With HSE06 hybrid DFT, we obtain for MnSe2 [Cmmm] a formation energy of -0.24 eV per atom. In experiments on MnSe2 (Pa-3), the formation enthalpy is -180.5 kJ/mol (single crystal, 298.15 K, recalculated from 630-760 K with estimated heat capacity, emf).
With DFT (PBEsol), we obtain for CsUZrTe5 [Pmma] (remark: doubtful) a magnetic moment of 0.21 μB per atom.
With DFT-LDA, we obtain for Zr3N4 [R-3m] (remark: doubtful: it includes the strain energy of another functional's geometry) a formation energy of -2.14 eV per atom.
Calculations on Ca5Bi2O2 [P4/mmm] ((001) in-plane biaxial strain of +1.2%) with HSE06 hybrid DFT yield a strain normal to the (001) plane of -0.516 %.
With DFT-LDA, we obtain for TiTlBr6 [R-3] a density of states within about 0.2 eV of the Fermi level of 0.478 states/eV per atom.
With optB86b-vdW, we obtain for Cu3Mg [Pm-3m] (remark: without LO-TO splitting) a highest zone-center phonon of 304 cm⁻¹.
With r2SCAN meta-GGA, we obtain for lithium niobate-type MgTiO3 (uniaxially strained by +0.75% along [1-100]) a volume of 10.2 Å³ per atom. Experimentally, unstrained MgTiO3 (R-3) has a volume of 10.26 Å³/atom (diffraction).
Calculations on Ba2FePbO6 [Fm-3m] (under 6 GPa) with HSE06 hybrid DFT (remark: not the ground state) yield a density of states within about 0.2 eV of the Fermi level of 0.089 states/eV per atom, a spin polarisation near the Fermi level of 100 % and a largest spin moment on one atom of 3.621 μB.
Calculations on thortveitite (Sc2Si2O7) [C2/m] with DFT (PBEsol) yield a lowest optical phonon at the zone centre (negative if imaginary) of 140.3 cm⁻¹, a mean electronic relative permittivity of 3.596 and a long-wavelength refractive index (mean over directions) of 1.896. As measured, it has a refractive index of 1.793 (thortveitite, single crystal, at 589 nm, middle principal value).
Calculations on MnP-type PdSi [Pnma] (under 3 GPa) with DFT-LDA yield a volume of 14.1 Å³ per atom. Experimentally, PdSi (Pnma) at ambient pressure has a volume of 14.51 Å³/atom (diffraction).
With r2SCAN meta-GGA, we obtain for YLi2Ga2 [I4/mmm] a density of states within about 0.2 eV of the Fermi level of 0.403 states/eV per atom.
With r2SCAN meta-GGA, we obtain for vacancy-ordered double perovskite Rb2SeBr6 [Fm-3m] (-1.2% uniaxial strain along [111]) a volume of 33.1 Å³ per atom.
With DFT-LDA, we obtain for C12H16CdN2S8 [C2/m] ((010) biaxial strain, ε_∥ = +1.6%, ε_⊥ = 0) (remark: doubtful) a hole mass (harmonic mean over directions) of 3.139 m_e.
Calculations on ZnCN2 [P63/mmc] with HSE06 hybrid DFT (remark: doubtful) yield a hole mass (harmonic mean over directions) of 0.897 m_e.
Calculations on C16H11BrO [P21/c] (at 2 GPa) with DD-r²SCANH yield a calculated band gap of 3.43 eV.
With DFT (PBEsol), we obtain for Cu2MnI4 [Fmm2] a volume of 30.5 Å³ per atom.
Calculations on HfNbCPb [P-3m1] with DFT (PBEsol) yield a volume of 16.8 Å³ per atom.
Calculations on SnO [I4/m] ((100) biaxial strain, ε_∥ = +2.4%, ε_⊥ = 0) with rev-vdW-DF2 (remark: doubtful) yield an electron effective mass of 0.47 electron masses.
With PET-OMat-S (machine-learned potential), we obtain for In4Al3Sb4As3 [Imm2] a volume of 30.8 Å³ per atom.
With HSE06 hybrid DFT, we obtain for Ba3In2As2P2 [Cm] ((001) in-plane biaxial strain of +1.5%) a volume of 32.6 Å³ per atom.
With r2SCAN meta-GGA, we obtain for Ta2Nb5 [I4/mmm] a density of states within about 0.2 eV of the Fermi level of 1.386 states/eV per atom.
Calculations on Ag5PS4Cl2 [Amm2] with MACE-MPA-0 (machine-learned potential) yield a volume of 22.6 Å³ per atom. When it is measured, the volume is 21.53 Å³/atom (diffraction).
With rVV10, we obtain for HfTaSeTe3 [Pm] ((001) in-plane biaxial strain of +2%) a volume of 29.0 Å³ per atom.
Calculations on SnGeO4 [I-4] with r2SCAN meta-GGA yield a shear modulus (Hill average) of 11.19 GPa, a Young's modulus (Hill average) of 28.44 GPa, an elastic constant C11 of 44.63 GPa, an elastic constant C12 of -0.93 GPa and an elastic constant C13 of 17.47 GPa.